First-principles data

We ran PBEsol on S1 Se3 Sr4 (Cmmm) and found that its direction-averaged hole mass mh (harmonic mean) is 0.420 m₀, its isotropic shear modulus μ (Hill approximation) is 30.41 GPa, its E_Hill is 75.07 GPa, its ν_VRH is 0.234 and its aggregate compressional wave velocity VP is 4.452 km/s.

We ran r2SCAN on B4 N5 Sc1 (Imm2) (remark: doubtful) and found that its electron effective mass m* is 0.78 m₀.

We ran r2SCAN on Na2InBiCl6 (R3) and found that its volume is 28.8 Å³ per atom.

We ran r2SCAN on Cd2 Pb3 Sn1 Te6 (P-3m1) and found that its cell parameter a is 4.503 angstrom, its unit-cell parameter c is 43.90 angstrom, its mass per unit volume is 7.457 g/cc and its mean nearest-neighbour distance is 3.149 angstrom.

When Al2 Cr1 Fe5 (I4/mmm) is calculated with r2SCAN (remark: doubtful: it relaxed to a cell whose proportions differ from the given one's by over 8%), the DOS near EF (about ±0.2 eV) is 0.555 states/eV per atom, the near-EF spin polarization is -0.30 %, the isotropic shear modulus μ (Hill approximation) is 64.64 GPa, the E_Hill is 169.9 GPa, the elastic stiffness constant C11 is 321.2 GPa and the elastic stiffness constant C12 is 34.60 GPa.

When chalcopyrite ZnGeP2 (I-42d) (+3% uniaxial deformation along [110]) is calculated with r2SCAN, the volume is 20.2 Å³ per atom. When unstrained ZnGeP2 (I-42d) is measured, the volume is 20.05 Å³/atom (diffraction).

When NaHSe (P4mm) is calculated with optB88-vdW (remark: doubtful), the direction-averaged hole mass mh (harmonic mean) is 1.232 m₀.

When Ni1 V1 (Pmma) is calculated with SevenNet-0 (machine-learned potential), the ΔEf is -0.18 eV per atom.